{"formula": "Cu2ZnSiSSe3", "sg": "Cm", "xc": "r²SCAN", "average electron effective mass [m_e]": 0.15}
{"formula": "CdPbSe₂", "sg": "I4̄2d", "xc": "r²SCAN", "remark": "doubtful: the cell is unstable against strain in DFT", "elastic stiffness c11 [GPa]": 50.85, "elastic stiffness c12 [GPa]": 41.11, "elastic stiffness c13 [GPa]": 38.76, "elastic stiffness c33 [GPa]": 38.76, "elastic stiffness c44 [GPa]": -2.15}
{"formula": "RuNiCo", "sg": "P3m1", "xc": "SevenNet-0 (machine-learned potential)", "ΔEf [eV per atom]": 0.1}
{"formula": "AuCsBr₂", "sg": "P4/nmm", "xc": "PBEsol", "remark": "without LO-TO splitting", "top zone-centre optical mode [cm^-1]": 171}
{"formula": "BiFeO3", "sg": "P4mm", "experimental value": "BiFeO3 (R3c): ordered moment = 3.75 μB (for Fe)", "xc": "DSH", "largest on-site spin moment [Bohr magnetons]": 4.301}
{"formula": "CsNpCuS3", "sg": "Cmcm", "case": "+3% uniaxial strain along [010]", "xc": "CHGNet 0.3.0 (machine-learned potential)", "E_strain [meV atom⁻¹]": 1.418, "σ (uniaxial, tension positive) [GPa]": 0.630}
{"formula": "Zn₂Cd₅Se₇", "sg": "R3m", "xc": "Stillinger-Weber (force field)", "incompressibility [GPa]": 57}
{"formula": "ordered In₀.₂₅Ga₀.₇₅As₀.₇₅Sb₀.₂₅", "sg": "P3m1", "xc": "PBEsol", "minimum optical phonon frequency ω_min at the Γ point (imaginary modes negative) [cm^-1]": 35.01}
{"formula": "sulfuric anhydride", "sg": "P4̄2₁c", "case": "under 3 GPa pressure", "experimental value": "SO3 (Pna21) at ambient pressure: volume = 14.49 Å³/atom (diffraction)", "xc": "r²SCAN+D3(BJ)", "mean atomic volume [A^3/atom]": 12}
{"formula": "Cu₈W", "sg": "I4/mmm", "xc": "r²SCAN", "DOS near EF (about ±0.2 eV) [states/eV per atom]": 0.441}
{"formula": "PbSrO₂", "sg": "P3̄m1", "xc": "MACE-MPA-0 (machine-learned potential)", "minimum optical phonon frequency ω_min at the Γ point (imaginary modes negative) [cm^-1]": 37.79}
{"formula": "CuMoTi₂", "sg": "Fm3̄m", "xc": "OFR2", "DOS near EF (about ±0.2 eV) [states/eV per atom]": 0.787, "⟨vF⟩ [10⁵ m/s]": 3.625}
{"formula": "KHgBr3", "sg": "Pm-3m", "xc": "r²SCAN", "DOS near EF (about ±0.2 eV) [states/eV per atom]": 0.145, "isotropic shear modulus μ (Hill approximation) [GPa]": 8.90, "Hill-averaged Young's modulus [GPa]": 24.13, "elastic stiffness c11 [GPa]": 44.51, "elastic stiffness c12 [GPa]": 19.75, "elastic stiffness c44 [GPa]": 7.11}
{"formula": "antiperovskite SnSr₃O", "case": "biaxial ε∥ = -2%, (001) plane", "xc": "TPSS", "mean atomic volume [A^3/atom]": 27}
{"formula": "HfTe", "sg": "P6₃/mmc", "xc": "OFR2", "ΔEf [eV per atom]": -0.7}
{"formula": "Co₃Ir", "sg": "Pm3̄m", "case": "keeping the IrPd₃ lattice", "xc": "r²SCAN+SOC", "largest on-site spin moment [Bohr magnetons]": 2.203, "largest magnitude of the atomic orbital moment μL [Bohr magnetons]": 0.181}
{"formula": "GaAl₂Ir₃Sr₃Ba₃", "sg": "Cm", "case": "-0.8% [010] uniaxial strain", "xc": "LDA", "DOS near EF (about ±0.4 eV) [states/eV per atom]": 0.827}
{"formula": "Lu2IrCo", "sg": "P4/mmm", "xc": "PBEsol", "mean atomic volume [A^3/atom]": 18}
{"formula": "BiGaS", "sg": "C2/m", "xc": "rev-vdW-DF2", "ΔEf [eV per atom]": -0.4}
{"formula": "Al₂TlZr", "sg": "P4/mmm", "xc": "PBEsol", "minimum optical phonon frequency ω_min at the Γ point (imaginary modes negative) [cm^-1]": 95.78}
{"formula": "NaTmSe2", "sg": "R-3m", "xc": "PBEsol", "length of lattice vector a [Å]": 4.074, "unit-cell parameter c [Å]": 20.57, "density [g cm⁻³]": 5.896, "average nearest-neighbor distance ⟨dNN⟩ [Å]": 2.868}
{"formula": "Nb5In3", "sg": "Cmmm", "xc": "r²SCAN", "mean atomic volume [A^3/atom]": 19}
{"formula": "Sb3S2", "sg": "I4/mmm", "xc": "r²SCAN", "remark": "doubtful: it includes the strain energy of another functional's geometry", "ΔEf [eV per atom]": 0.2}
{"formula": "BiAsS", "sg": "Pnma", "xc": "r²SCAN", "DOS near EF (about ±0.4 eV) [states/eV per atom]": 0.069}
{"formula": "Mo2WAl", "sg": "P4/mmm", "xc": "optPBE-vdW", "incompressibility [GPa]": 217}
{"formula": "ordered Ba₀.₅Ca₀.₅Y₂O₄", "sg": "F4̄3m", "xc": "PBEsol", "remark": "without LO-TO splitting", "top zone-centre optical mode [cm^-1]": 576}
{"formula": "H₃Se₂", "sg": "P1", "case": "under 4 GPa pressure", "xc": "HSE06+D3", "average electron effective mass [m_e]": 0.31}
{"formula": "Cd2Y4Au4ZnAgIn6", "sg": "Imm2", "xc": "SevenNet-l3i5 (machine-learned potential)", "mean atomic volume [A^3/atom]": 23}
{"formula": "Co₂RuHf₃", "sg": "P3̄m1", "xc": "PET-OMat-S (machine-learned potential)", "mean atomic volume [A^3/atom]": 16}
{"formula": "platinum(IV) fluoride", "sg": "I4₁md", "experimental value": "PtF4 (Fdd2): volume = 12.71 Å³/atom (293 K, diffraction)", "xc": "PBEsol", "mean atomic volume [A^3/atom]": 13}
{"formula": "galena (lead sulphide)", "sg": "Fm3̄m", "experimental value": "highest zone-centre phonon = 65 cm⁻¹ (at 300 K)", "xc": "AM05", "remark": "without LO-TO splitting", "top zone-centre optical mode [cm^-1]": 62}
{"formula": "wolframite indium orthotantalate", "sg": "P2/c", "case": "biaxial ε∥ = +1%, (001) plane", "xc": "LDA", "calculated smallest valence-to-conduction band gap at the same k-point [eV]": 3.687}